Calculated properties

PBEsol gives LiCuHgPbTe₄ (I4̄) an atomic volume of 31.5 Å^3/atom.
HSE06+D3 gives MgGeO3 (P21/m) (+2.4% biaxial strain in the (001) plane) an atomic volume of 12.4 Å^3/atom. Experimentally, unstrained MgGeO3 (C2/c) has a volume of 10.88 Å³/atom (293 K, diffraction).
PET-MAD-S 1.6 (machine-learned potential) predicts that Al7P6As (R3m) has an atomic volume of 20.8 Å^3/atom.
LAK gives BaSrAu2 (P4/mmm) an atomic volume of 32.2 Å^3/atom.